First-principles data

Crystal	Symmetry	Case	Functional	Result	lab value
Al₂Ga	P3̄m1	(0001) plane strained biaxially by +2.4%, remaining dimensions unchanged	r2SCAN	electronic DOS in a window of about ±0.2 eV centered on the Fermi energy 0.366 states/eV per atom; average band velocity magnitude at E_F 14.42 10⁵ m/s; E_strain 10.01 meV per atom; mean in-plane stress σ_∥ (positive = tensile) 3.481 GPa	-
Al₄NiCo	P4/nmm	-	MACE-MPA-0 (machine-learned potential)	average volume per atom 15.0 Å³/atom	-
ordered Si₀.₅Ge₀.₅	Cm	(010) in-plane biaxial strain of -1.6%	PBE	length of lattice vector a 12.95 Å; lattice constant b 4.000 Å; c-axis length 5.521 Å; density 3.879 g/cm3; average nearest-neighbour interatomic distance 2.379 Å; minimum first-shell coordination distance d_min of Si 2.342 Å	-
high quartz (SiO₂)	-	-	Vashishta (force field)	average volume per atom 13.3 Å³/atom	volume = 13.23 Å³/atom (diffraction)